First-principles data

* zinc-blende AlAs (F-43m), -3% biaxial strain in the (001) plane: DFT-PBE εs 11; vs measured: unstrained AlAs (zincblende, F-43m): static permittivity = 10.06
* Hg5S3Se2 (#160): Stillinger-Weber (force field) bulk modulus B 61 GPa
* cadmium sulphide (#36): DFT (LDA) V/N 24 Å³/atom; vs measured: CdS (F-43m): volume = 24.81 Å³/atom (diffraction)
* molybdenum monocarbide (#156): DFT-r2SCAN ΔHf 0.1 eV/atom; vs measured: MoC (phase not stated): formation enthalpy = -2 kcal/mol (298 K)
* HfNb3S8 (#65): DFT-PBE V/N 21 Å³/atom
* CdSc2SnO6 (#187), at 6 GPa: DFT-r2SCAN V/N 13 Å³/atom
* cobalt aluminide (#8): DFT-PBEsol magnetic moment per atom 0.1 Bohr magnetons per atom
* NbPtNi (#44): DFT-PBE D(E) averaged from about 0.2 eV below to about 0.2 eV above EF 0.692 states/eV per atom, mean magnitude of the group velocity on the Fermi surface 4.544 10⁵ m/s
* scandium aluminate (#155): DFT-PBE bulk modulus B 198 GPa; vs measured: ScAlO3 (orthorhombic perovskite, Pnma): bulk modulus = 218 GPa (298 K)
* Ba4TiSn3O12 (#229): DFT-PBE ΔHf -2.4 eV/atom
* Sr2HfPbO6 (#12): optB88-vdW V/N 15 Å³/atom
* W2Ag (Fmmm), -0.75% uniaxial strain along [100]: PBE+SOC theoretical band gap Eg 0.0 eV
* Nb6TlIn (Pm-3): DFT-PBEsol theoretical band gap Eg 0.0 eV
* CsH2AsO4 (P21/m), +0.5% uniaxial strain along [100]: HSE06@PBE theoretical band gap Eg 5.7 eV
* indium bismuthide (#225): DFT-PBEsol D(E) averaged from about 0.2 eV below to about 0.2 eV above EF 0.634 states/eV per atom, mean magnitude of the group velocity on the Fermi surface 11.13 10⁵ m/s
* calcium metavanadate (#12), at 6 GPa: DFT (LDA) (remark: doubtful) electron effective mass 1.46 m0
* Nb3AsP2 (#8), Cm atomic arrangement with 42% mixed pairs: DFT-r2SCAN D(E) averaged from about 0.4 eV below to about 0.4 eV above EF 0.241 states/eV per atom
* Ag2CuSn (#6), under biaxial strain of -1.2% in the (001) plane: DFT-PBEsol cell parameter a 4.985 Å, unit-cell parameter b 4.527 Å, lattice parameter c 5.923 Å, mass density 9.893 g/cm³, average nearest-neighbor distance ⟨dNN⟩ 2.761 Å, shortest bond length from Cu to its first coordination sphere 2.695 Å
* BiPO2Se2 (#65): DFT-PBE D(E) averaged from about 0.2 eV below to about 0.2 eV above EF 0.314 states/eV per atom
* BaSrTiSnO6 (Pmmm), at 7.5 GPa: rigid-ion Morse (force field) lowest ω_opt(Γ) (< 0 if imaginary) 113.9 cm^-1
* wurtzite zinc selenide, (0001) biaxial strain, ε∥ = +1.5%, ε⊥ = 0: DFT-PBE theoretical minimum direct band gap 1.143 eV; vs measured: unstrained ZnSe (wurtzite, P63mc): band gap = 2.8 eV (300 K, direct)
* Y2ScInN4 (#12): DFT (LDA) V/N 13 Å³/atom
* GaB5As6 (#25), -2% uniaxial deformation along [001]: DFT (LDA) (remark: doubtful: the gap is so narrow that the bands may be crossed or inverted) theoretical band gap Eg 0.1 eV
* cubic BTO (#221), -2.4% uniaxial deformation along [110]: DFT-PBE mass density 6.006 g/cm³, average nearest-neighbor distance ⟨dNN⟩ 2.158 Å, shortest bond length from O to its first coordination sphere 1.993 Å, longest O–X distance (X = first-shell neighbor) 2.030 Å, mean lateral strain ε_lat 0.578 %; vs measured: unstrained BaTiO3 (cubic, Pm-3m): density = 6.02 g/cm³